[SevenNet-l3i5 (machine-learned potential)] SrBa2F6 in P-3m1: volume = 19.3 Å³ per atom
[DFT (PBEsol)] Ba2SrZr2Nb2O12 in R-3m (remark: doubtful: the result may have an error that comes from the set-up or the analysis): mean electron effective mass = 0.57 electron masses
[DFT (PBEsol)] Ge1 Mn3 in #221: density of states within about 0.2 eV of the Fermi level = 1.101 states/eV per atom, spin polarisation near the Fermi level = 62.26 %, largest spin moment on one atom = 1.672 μB [experiment: Ge1 Mn3 (hexagonal, breathing kagome, P63/mmc): ordered moment 2.2 μB (for Mn, 10 K, polarized neutron diffraction)]
[r2SCAN meta-GGA] As1 La1 in #216: energy relative to the rocksalt structure = 514.6 meV/atom
[HSE03] KGe3P3 in Pmc21, +1.2% biaxial strain in the (001) plane: theoretical smallest direct gap = 1.614 eV
[WC] Al1 Cu2 Ni1 in #216, under 3 GPa pressure: density of states within about 0.2 eV of the Fermi level = 0.392 states/eV per atom, mean Fermi velocity = 8.200 10⁵ m/s
[r2SCAN meta-GGA] Au3 Pd1 in #139, -1.5% [001] uniaxial strain: density of states within about 0.2 eV of the Fermi level = 0.289 states/eV per atom, mean Fermi velocity = 9.961 10⁵ m/s, energy relative to the unstrained cell = 0.349 meV/atom, uniaxial stress, positive in tension = -0.518 GPa
[DFT-LDA] Al6 Cu2 Mn3 Ni1 in #10, under 6 GPa pressure: net magnetic moment = 0.48 μB per atom